First-principles data

Calculations on Na2NiCrF7 in Imma with PBEsol yield an atomic volume of 12 Å³ per atom. Experimentally, Na2NiCrF7 (Imma) has a volume of 12.37 Å³/atom (diffraction).
With PET-MAD-S 1.6 (machine-learned potential), we obtain for ordered Ga0.8Al0.2Sb in Cm a Voigt–Reuss–Hill shear modulus of 27.62 GPa, a Young's modulus (Voigt–Reuss–Hill average) of 69.76 GPa, a Poisson's ratio from the Hill-averaged bulk and shear moduli of 0.263, a Vickers hardness predicted by an empirical model of 4.170 GPa, a longitudinal sound velocity vl (polycrystalline) of 4.052 km s⁻¹ and a polycrystalline shear wave velocity of 2.297 km s⁻¹.